DFT results

compound; symmetry; case; theory; remark; result; observed
hexagonal chromium disilicide; -; at 5 GPa; DFT-r2SCAN; -; computed minimum direct energy gap 0.814 eV; CrSi2 (P6222) at ambient pressure: smallest direct gap 0.67 eV (optical absorption)
Zn2Cd3SSe4; Imm2; -; DFT-HSE06; -; computed minimum direct energy gap 1.830 eV; -
In5GaSe3S3; P3m1; (0001) biaxial strain, ε = +0.75%; r²SCAN+D3(BJ); -; computed minimum direct energy gap 0.840 eV; -
RbKP2F8; C2; -; HISS+SOC; -; computed minimum direct energy gap 6.987 eV; -
NaAgAl2S4; I-4; -; HISS; -; computed minimum direct energy gap 4.462 eV; -
Mg2TaN3; Cmc21; -; BLYP; -; computed minimum direct energy gap 3.132 eV; -
InGaN2; R-3m; at the lattice parameters of ScGaN2; DFT (LDA); -; computed minimum direct energy gap 0.918 eV; In0.5Ga0.5N (alloy, wurtzite, P63mc): band gap 1.75 eV (film, 295 K, optical absorption)
Pb3ZnSTe3; R3m; at the lattice parameters of Pb3CdSTe3; DFT-HSE06; doubtful: the cells may differ in a second way, such as a distortion that only some of them made, so their differences needn't come from the stated change; computed minimum direct energy gap 1.065 eV; -
NaBa2TlI6; R3; -; PBEsol+D3; -; computed minimum direct energy gap 3.801 eV; -
silicon phosphide; P-3m1; (0001) biaxial strain, ε = +0.5%; rev-vdW-DF2; -; computed minimum direct energy gap 1.826 eV; unstrained SiP (Cmc21): band gap 1.71 eV
Cd2Hg2ZnSe5; Cm; (001) biaxial strain, ε = -0.75%; LC-ωPBE; -; "computed minimum direct energy gap 5.355 eV; energy relative to the unstrained structure 0.714 meV atom⁻¹; mean in-plane stress σ_∥ (positive = tensile) -0.572 GPa"; -
Cs2TlInBr4; P2/m; -; DFT-PBEsol; -; computed minimum direct energy gap 2.567 eV; -